First-principles data

As measured, ZnTe (P63mc) has a band gap of 2.3 eV (nanostructure, micro-photoluminescence of single nanowires at room temperature). At the DD-RSH-CAM level, wurtzite ZnTe (P63mc) shows a computed minimum direct energy gap of 2.479 eV.

According to GW (G₀W₀@r2SCAN), rhombohedral CaSnTe2 (R-3m) has a computed minimum direct energy gap of 1.644 eV.

At the hybrid DFT (HSE06) level, rhombohedral ordered Ga0.5Al0.5BN2 (R3m) (+2% biaxial (0001) strain at constant perpendicular cell length) shows a computed minimum direct energy gap of 4.935 eV.

In the lab, CdSe (hexagonal, P63mc) at ambient pressure shows a band gap of 1.7 eV. At the hybrid DFT (HSE06) level, CdSe (P21/m) (at 1.5 GPa) shows a computed minimum direct energy gap of 1.114 eV.